Computed values

- Cd₂As₃I in C2/c: PET-OMAD-S+D3(BJ) (machine-learned potential) mean atomic volume 24.8 Å^3/atom; vs lab value: volume = 26.35 Å³/atom (diffraction)
- Zr₄HfSiN₂ in P6̄m2: GGA-PBEsol mean atomic volume 16.2 Å^3/atom
- MoWSi4 in P4/nmm: r²SCAN mean atomic volume 13.4 Å^3/atom
- Ag4Sb in C2/m: GGA-PBEsol mean atomic volume 18.2 Å^3/atom
- rosiaite-type NiSb₂O₆ in P3̄1m, at a pressure of 6 GPa: GGA-PBEsol mean atomic volume 10.9 Å^3/atom
- Pd₃CoPtNi₅ in Pm, (001) in-plane biaxial strain of +1.5%: GGA-PBEsol mean atomic volume 12.4 Å^3/atom
- WNbRe2Te8 in Imm2: rev-vdW-DF2 mean atomic volume 25.6 Å^3/atom
- CSe₂ in P4₂/mnm: rVV10 mean atomic volume 29.4 Å^3/atom
- C16H11BrO in P21/c, at 1.5 GPa: PET-OMat-S+D3(BJ) (machine-learned potential) mean atomic volume 9.3 Å^3/atom; vs lab value: C16H11BrO (P21/c) at ambient pressure: volume = 10.64 Å³/atom (153 K, diffraction)
- SbOBr in P4/nmm, +4.5% biaxial strain in the (001) plane: rev-vdW-DF2 mean atomic volume 20.6 Å^3/atom
- HfV₂In in P4/mmm: PET-OMat-S (machine-learned potential) (remark: not the ground state) mean atomic volume 17.4 Å^3/atom
- HfTiGe in P4/nmm, +1% biaxial strain in the (110) plane: rMS-RPBEl mean atomic volume 17.9 Å^3/atom
- tetragonal SrCuO₂, (100) in-plane biaxial strain of -1.2%: MACE-MPA-0 (machine-learned potential) mean atomic volume 13.4 Å^3/atom
- Zr₃NiO in Cmcm: r²SCAN mean atomic volume 16.0 Å^3/atom
- ZrSn₂PtSe₈ in P2/m, at a pressure of 2 GPa: HSE06+D3 mean atomic volume 23.9 Å^3/atom
- C₆H₂B₂Cl₂Se₄ in P1̄, (001) in-plane biaxial strain of -2%: rVV10 mean atomic volume 18.4 Å^3/atom